First-principles data

DFT (r2SCAN) predicts that BCoMo (Pnma, orthorhombic) has a density of 9.11 g/cm3, an E_compound − E_competing phases of 5 meV/atom, an energy of cohesion of 5.90 eV/atom and a DOS at the Fermi level of 0.26 per eV per atom.
r2SCAN+rVV10, from the Fermi surface gives Pd4Th3 (R-3, rhombohedral) an average unscreened plasma frequency of 2.61 eV.
DFT (r2SCAN) predicts that MgS (magnesium monosulfide) (P3m1, trigonal) has a net magnetization of 0.0 Bohr magnetons per atom.
r2SCAN+rVV10 gives HgIn3Sb3Te (R3m, rhombohedral) a density of 6.18 g/cm3, an E_compound − E_competing phases of 13 meV/atom, an energy of cohesion of 2.62 eV/atom and a DOS at the Fermi level of 0.00 per eV per atom.
DD-r2SCANH with spin-orbit coupling gives Li2O6SbTa (P2/c, monoclinic) a DD-r2SCANH minimum direct gap minus fundamental gap of 0.00 eV.
DFT (r2SCAN) predicts that Mn2O3 (R-3) has a largest local moment of 3.91 μB, a volume magnetization μ_0M of 0.00 T and a magnetic energy difference ΔE = E_other − E_FM (lowest-energy other order) of -80 meV per magnetic atom. When Mn2O3 (Pbca) is measured, the ordered moment is 4.2 μB (for Mn, 2 K, neutron powder diffraction).
PBEsol with the coupling to phonons predicts that NaCaC2 (Imm2) has an electronic heat capacity coefficient γ_el of 2.76 mJ/(mol K²).
DFT (r2SCAN) gives Se3Zr2 (C2/m, monoclinic) a solar absorptance α_s (flat surface) of 56 %, a Q_LSP (−ε′/ε″) at 633 nm of 0.00, a reflectance (633 nm) of 29 % and a daylight transmission through a film of thickness 10 nm of 63 %.
DFT (r2SCAN) gives Na2TeO3 (Cc) a K_0 of 38 GPa.
DFT (r2SCAN) gives F4O2PbU (P-3m1, trigonal) a density of 6.57 g/cm3, an E_compound − E_competing phases of 84 meV/atom and an energy of cohesion of 5.25 eV/atom.
DFT (PBEsol) predicts that Lu3ThSn2C2 (P3m1) has a calculated VBM–CBM gap of 0.0 eV.
DFT (r2SCAN) predicts that CdPtZr4 (P4/mmm, tetragonal) has a net magnetization of 0.0 Bohr magnetons per atom.
Boltzmann equation in PET-MAD, on a structure that the potential relaxed and DFT didn't gives Bi5In4Na3O18 (P3, trigonal) (temperature: 300) an average lattice thermal conductivity at 300 K from the Boltzmann transport equation with a machine-learned potential of 1.81 W/(m·K), an average isotopically pure lattice thermal conductivity at 300 K (BTE, machine-learning potential) of 1.81 W/(m·K), an avg. phonon linewidth/frequency (300 K, BTE, ML potential) of 4.8 %, a relative coherence contribution to the lattice thermal conductivity at 300 K (BTE, machine-learned potential) of 27 %, a fraction of the scattering of heat-carrying phonons arising from four-phonon (4ph) processes at 300 K in a Boltzmann transport calculation with a machine learning interatomic potential (MLIP) of 7 % and a cutoff MFP giving half of the total lattice thermal conductivity at 300 K by the BTE with a machine-learned force field of 28.7 nm.
r2SCAN with spin-orbit coupling gives BiCsF4 (Cmc2_1, orthorhombic) a Rashba coupling strength α_R at the bottom of the conduction band in r2SCAN of 0.98 eV Å, a single-axis share of the spin texture at the conduction band minimum in r²SCAN of 100 %, a r2SCAN overall share of conduction-band-edge spins along a single axis of 100 % and a valley splitting energy at the top of the valence band with the r2SCAN meta-GGA of 0.000 meV.
DFT (PBEsol) predicts that Ir15Li2Mo3 (Cmmm, orthorhombic) has a V/N of 14 Å³ per atom.
DFT (PBEsol) predicts that MoTe2 (C2/m) has a density of 7.64 g/cm3 and a DOS at the Fermi level of 0.33 per eV per atom. In the lab, MoTe2 (P63/mmc) shows a density of 7780 kg/m³.